{"compound": "rhombohedral RhTi3Se6", "space_group": "R-3, No. 148", "system": "(11-23) surface", "method": "DFT (r2SCAN)", "ΔE_ads of undissociated H2 at the r²SCAN level [eV]": -0.15}
{"compound": "orthorhombic La2ThSiTe3", "space_group": "P2_12_12_1, No. 19", "method": "r2SCAN+rVV10", "density ρ [g/cm^3]": 7.26, "energy relative to the most stable decomposition products [meV per atom]": 130, "cohesive energy of the solid [eV/atom]": 5.31}
{"compound": "Rb3BO3", "space_group": "P21/c", "method": "DFT (r2SCAN)", "modulus of elasticity in shear [GPa]": 12, "Young's modulus E [GPa]": 33}
{"compound": "monoclinic Mg3Al6Si2C8", "space_group": "P2_1/c, No. 14", "method": "the study of doping limits (r2SCAN, against HSE06's band edges)", "p-type doping limit above the VBM [eV]": 0.88, "upper limit of the Fermi level under n-type doping, measured down from the CBM [eV]": 1.67, "lesser of the p-type doping limit above E_V and the n-type doping limit below E_C [eV]": 0.88}
{"compound": "monoclinic LiSr6La2V3O16", "space_group": "Cm, No. 8", "method": "r2SCAN+U", "magnetic moment per atom [μB per atom]": 0.00}
{"compound": "monoclinic Ta3AlSi5", "space_group": "C2, No. 5", "system": "(131) surface", "method": "DFT-PBEsol", "surface energy [J m⁻²]": 2.33}
{"compound": "monoclinic BiCuO2", "space_group": "P2_1/m, No. 11", "method": "r2SCAN+U+rVV10", "magnetic moment per atom [μB per atom]": 0.00}
{"compound": "orthorhombic CuReO4 (copper(I) perrhenate)", "space_group": "Pnma, No. 62", "method": "DFT (r2SCAN)", "bulk modulus K [GPa]": 34, "measured": "CuReO4 (I41cd): bulk modulus 26 GPa (295 K, synchrotron X-ray diffraction in a diamond anvil cell with helium)"}
{"compound": "Ni8AlGe7Te8O48", "space_group": "P312", "method": "r2SCAN+U", "density ρ [g/cm^3]": 6.11, "energy relative to the most stable decomposition products [meV per atom]": 37, "density of states at the Fermi energy [per eV per atom]": 0.17}
{"compound": "cubic In3(PO4)2", "space_group": "I-43d, No. 220", "method": "evGW0", "calculated energy band gap [eV]": 5.62}
{"compound": "Ca3LaHf4O12", "space_group": "Pm", "method": "DFT (r2SCAN)", "density ρ [g/cm^3]": 7.45, "energy relative to the most stable decomposition products [meV per atom]": 55, "cohesive energy of the solid [eV/atom]": 7.10, "density of states at the Fermi energy [per eV per atom]": 0.21}
{"compound": "trigonal BaZnO2 (barium zinc oxide)", "space_group": "P3_121, No. 152", "method": "evGW0 from r2SCAN", "evGW0 direct band gap [eV]": 4.70}
{"compound": "monoclinic TaSe3 (tantalum triselenide)", "space_group": "P2_1/m, No. 11", "system": "(20-1) surface", "method": "r2SCAN+D4", "surface energy [J m⁻²]": 0.23}
{"compound": "orthorhombic ErScNi", "space_group": "Pmc2_1, No. 26", "system": "(011) surface, ISPIN = 1", "method": "DFT (r2SCAN)", "surface energy [J m⁻²]": 1.32}
{"compound": "hexagonal HfReSi", "space_group": "P-62m, No. 189", "system": "O interstitial", "method": "DFT (r2SCAN)", "single-atom oxygen binding energy in the host [eV]": 1.41, "partial atomic volume of a single added O atom [Å^3]": 5.7, "ΔM_tot of the cell on adding one O atom [μB]": 0.00}
{"compound": "SbO2(OH)·H2O", "space_group": "Pc", "method": "r2SCAN+D4", "mean atomic volume [Å^3/atom]": 8.8}
{"compound": "rhombohedral Ti3Tc23Si3", "space_group": "R3m, No. 160", "method": "DFT (r2SCAN)", "density ρ [g/cm^3]": 9.92, "energy relative to the most stable decomposition products [meV per atom]": 52, "cohesive energy of the solid [eV/atom]": 6.19, "density of states at the Fermi energy [per eV per atom]": 0.88}
{"compound": "TcB3O8", "space_group": "P21", "method": "hybrid DFT (HSE06)", "calculated direct band gap [eV]": 3.88}
{"compound": "Rh4CuIn5", "space_group": "P4/m", "system": "(210) surface", "method": "r2SCAN+rVV10", "surface energy [J m⁻²]": 1.37}
{"compound": "hexagonal RbNbSe2", "space_group": "P6_3/mmc, No. 194", "method": "r2SCAN+rVV10", "bulk modulus K [GPa]": 66}
{"compound": "monoclinic K2Hf4Ta2N9", "space_group": "C2/m, No. 12", "method": "r2SCAN+rVV10", "density ρ [g/cm^3]": 8.83, "cohesive energy of the solid [eV/atom]": 6.74, "density of states at the Fermi energy [per eV per atom]": 0.262}
{"compound": "monoclinic Li2Hf6Os5Cu2Sb6", "space_group": "C2, No. 5", "method": "DFT (r2SCAN)", "formation energy from the elements [eV/atom]": -0.43}
{"compound": "ScTa4C5", "space_group": "I4/m", "method": "DFT (r2SCAN)", "magnetic moment per atom [μB per atom]": 0.00}
{"compound": "Na5PS4Br2", "space_group": "Amm2", "method": "hybrid DFT (HSE06)", "calculated direct band gap [eV]": 3.89, "calculated electronic band gap E_g with SOC included [eV]": 3.86}